{"compound": "CaYPt2", "space_group": "Fm-3m", "system": "(111) surface", "method": "DFT (r2SCAN)", "work function [eV]": 2.70}
{"compound": "5 micron film of 2H-AlP with a doping level of 1e17/cm³", "method": "DFT-PBEsol", "ΔE vs. binaries [meV/atom]": 1.8}
{"compound": "PtSi39", "space_group": "I-4, No. 82", "method": "DFT (r2SCAN)", "cell volume per atom [Å³ per atom]": 20.1}
{"compound": "HfO2: monoclinic HfO2 with 1 C and 2 F added, structure 7cd82e", "method": "PBEsol", "relative energy (starting structure = 0) [eV]": -0.67}
{"compound": "HfVGe", "space_group": "I4/mmm, No. 139", "method": "r2SCAN+rVV10", "mass per unit volume [g/cm³]": 10.26, "energy relative to the most stable decomposition products [meV/atom]": 14, "cohesive energy [eV/atom]": 5.93, "D(EF) [per eV per atom]": 0.46}
{"compound": "SrZnCl4", "space_group": "I4_1/a, No. 88", "method": "r2SCAN+U, scaled to measurement", "Mn²⁺ emission energy (r2SCAN+U) [eV]": 2.34}
{"compound": "ErNi2Si2", "space_group": "P4/nmm, No. 129", "method": "DFT (r2SCAN)", "formation energy from the elements [eV/atom]": -0.87}
{"compound": "Si: silicon with 1 As added and 3 Si removed, in charge state −2, structure 5efd0b", "method": "PBEsol", "relative energy (starting structure = 0) [eV]": 0.28}
{"compound": "Ru(0001) surface under −2% strain at 200 °C", "method": "PBE", "centre of gravity of the d band [eV]": -1.54, "lowest exchange energy Eex with the second layer [eV]": 0.00, "vibrational frequency of the C–O stretch of CO on the atop site [cm⁻¹]": 1998, "temperature of desorption [K]": 540, "CO surface coverage [ML]": 0.74}
{"compound": "LaThIr2(001) surface", "space_group": "Pmmn, No. 59", "method": "DFT-PBE", "γ_surf [J/m^2]": 0.67}
{"compound": "In2AsSb strained by +1.5% and capped with InAs, cation layer first", "method": "DFT-PBEsol", "magnitude of the barrier strain [%]": 5.10}
{"compound": "HfCuSiAs", "space_group": "P4/nmm, No. 129", "method": "DFT (r2SCAN)", "mass per unit volume [g/cm³]": 9.03, "energy relative to the most stable decomposition products [meV/atom]": 12, "cohesive energy [eV/atom]": 5.04, "D(EF) [per eV per atom]": 0.15}
{"compound": "fluorite-type CoSi2", "space_group": "Fm-3m, No. 225", "method": "DFT-PBE", "cell volume per atom [Å³ per atom]": 12.8, "measured": "volume 12.87 Å³/atom (diffraction)"}
{"compound": "Σ = 5 (210) CSL boundary in Al with Mg and Ni segregants", "method": "PBE", "interfacial energy of the grain boundary [J/m^2]": 0.046, "solute segregation energy ΔE_seg [eV per solute]": -0.539, "grain boundary expansion [angstrom]": 1.15}
{"compound": "Y2Ti5N8", "space_group": "P-1, No. 2", "method": "DFT (r2SCAN)", "formation energy from the elements [eV/atom]": -1.74}
{"compound": "Ac2RuSiAs", "space_group": "P4/nmm, No. 129", "method": "DFT (r2SCAN)", "cell volume per atom [Å³ per atom]": 27.8}